formula	symmetry	case	functional	computed smallest direct gap [eV]	observed
Si2GeN4	P21/m	(010) surface, 5.9 Å film	PBEsol	1.671	-
MgHgS2	Pna21	(100) surface, 10.6 Å film	vdW-DF2	1.881	-
baddeleyite-type TiO₂	-	(010) facet, d_slab = 9.7 Å	HSE06	3.208	bulk TiO2 (anatase, I41/amd): smallest direct gap = 3.98 eV (experiment quoted from earlier work)
InGa₄P₅	R3m, no. 160	(112̄0) facet, d_slab = 7.8 Å	HISS	2.645	-
MgZn₄O₅	Immm, no. 71	(010) facet, d_slab = 6.4 Å	HSE06	2.775	Zn0.8Mg0.2O (alloy, Fm-3m): smallest direct gap = 4.73 eV (film, abstract says band gap)
Mg₂CuInS₄	I4̄2m, no. 121	-	r2SCAN+D4	1.560	-
trirutile-type Li₂GeF₆	-	(101) facet, d_slab = 8.1 Å	HSE06	8.885	-
RhSbS	P2₁3, no. 198	(001) facet, d_slab = 12.0 Å	HSE06	0.894	-